CsCl-type RuZr (at p = 20 GPa) was studied in revPBE, where its density of states within about 0.2 eV of the Fermi level equals 0.292 states/eV per atom and its mean Fermi velocity equals 6.803 10⁵ m/s.
Within r²SCAN, Ca3Pb in Pm-3m (+2% biaxial strain parallel to (110)) is found to have a volume of 33 Å³/atom.
Within GGA-PBEsol, Pb2HfSnO6 in Pmm2 (+1.6% uniaxial strain along [100]) is found to have a mean electron effective mass of 0.33 m_e.
In2GaSb2As in Imm2 was studied in r²SCAN, where its volume equals 31 Å³/atom.
Within PBE+SOC, MoSi2-type Ni2Ta (+0.75% biaxial strain parallel to (100)) is found to have a calculated band gap of 0.0 eV.
zinc-blende GaP in F-43m was studied in GFN1-xTB (tight binding), where its energy relative to the wurtzite structure equals -8.07 meV/atom.
Within LDA, SnPbSi in C2/m (on the lattice of SnGeSi) is found to have a calculated band gap of 0.0 eV.
MgO2Sn in P4mm was studied in LDA, where its volume equals 17 Å³/atom.
Within GGA-PBEsol, cubic perovskite F3RbZn in Pm-3m is found to have a volume of 14 Å³/atom. When F3RbZn (P63/mmc) is measured, the volume is 14.50 Å³/atom (diffraction).
Within GGA-PBE, BrMg2P in R3m (-1% biaxial strain parallel to (11-20)) is found to have an energy relative to the unstrained cell of 0.660 meV/atom and a mean in-plane stress, positive in tension of -0.360 GPa.
C6GeSi5 in P31m (+0.5% biaxial strain parallel to (10-10)) was studied in PBE+D3(BJ), where its calculated band gap equals 2.4 eV.
Al3As5Ga3P in P3m1 was studied in LDA, where its mean electron effective mass equals 0.09 m_e.